C12H10I2CdN2O4 (P-1) / rVV10 / volume: 12.6 Å³/atom
hexagonal RbCdCO3F (P-6m2) / DFT (r2SCAN) / volume: 14.7 Å³/atom; vs experiment: RbCdCO3F (P-6c2): volume 15.23 Å³/atom (293 K, diffraction)
triclinic C3S8 (P-1), P = 1 GPa / r2SCAN+D3(BJ) / volume: 19.2 Å³/atom; vs experiment: C3S8 (P-1) at ambient pressure: volume 20.98 Å³/atom (diffraction)
orthorhombic TiVPt14 (Imm2) / SevenNet-0 (machine-learned potential) / volume: 15.5 Å³/atom